Computed values

compound & space group & case & experiment & method & remark & result \\
\hline
GaAl7N8 & Cmmm & +2% biaxial strain in the (001) plane & - & DFT (PBEsol) & - & lowest ω$_{opt}$(Γ) (< 0 if imaginary) 164.9 cm^-1; orientation-averaged phonon thermal conductivity at room temperature 21.30 W/m·K; directionally averaged lattice thermal conductivity at room temperature without isotope scattering 21.37 W/m·K \\
Al$_4$B$_2$As$_3$Sb$_3$ & P3m1, no. 156 & - & - & DFT (PBEsol) & - & bulk modulus B$_0$ 65 GPa \\
Pb$_2$MgSnSe$_4$ & P2/m, no. 10 & +1.5% strain applied along the [010] axis & - & DFT (PBEsol) & - & computed band gap 0.00 eV \\
ordered Sn$_{0.25}$Ge$_{0.75}$S$_{0.5}$Se$_{0.5}$ & R3m, no. 160 & - & - & DFT (r2SCAN) & doubtful: it relaxed to a cell whose proportions differ from the given one's by over 8% & low-frequency dielectric constant 37.1 \\
RbNaSe & P4/nmm, no. 129 & - & - & DFT (r2SCAN) & - & average volume per atom 31.0 Å3/atom \\
PbAg$_2$Se$_2$ & P$\bar{3}$m1, no. 164 & - & - & DFT (LDA) & - & ΔH$_f$ -0.18 eV/atom \\
YCdNS & R$\bar{3}$m, no. 166 & - & - & r2SCAN+D3(BJ) & - & ΔH$_f$ -0.97 eV/atom \\
4H-zinc sulphide & P6$_3$mc, no. 186 & (0001)-plane biaxial strain: +3.6% & - & Stillinger-Weber (force field) & - & ΔE vs. the undeformed cell 15.61 meV/atom; mean in-plane stress σ$_∥$ (positive = tensile) 3.872 GPa \\
YTlSe$_2$ & P6$_3$/mmc, no. 194 & (0001)-plane biaxial strain: -1% & - & DFT (r2SCAN) & - & lowest ω$_{opt}$(Γ) (< 0 if imaginary) 33.71 cm^-1; average high-frequency dielectric constant 7.312; n$_∞$ (orientational average) 2.704; extraordinary minus ordinary refractive index 0.161 \\
YMnCoGe$_2$ & F222, no. 22 & - & - & PBEsol+SOC & - & density of states N(E) averaged over approximately E$_F$ ± 0.4 eV 0.761 states/eV per atom; maximum magnitude of the site-projected orbital moment 0.016 μB \\
TaTi$_2$Ru$_3$ & P4/mmm, no. 123 & - & - & DFT (PBEsol) & - & ΔH$_f$ -0.61 eV/atom \\
aluminum nitride & P4$_2$/mnm, no. 136 & -3% strain applied along the [110] axis & unstrained AlN (P63mc): volume 10.43 Å³/atom (diffraction) & PBEsol+D3(BJ) & - & average volume per atom 10.6 Å3/atom \\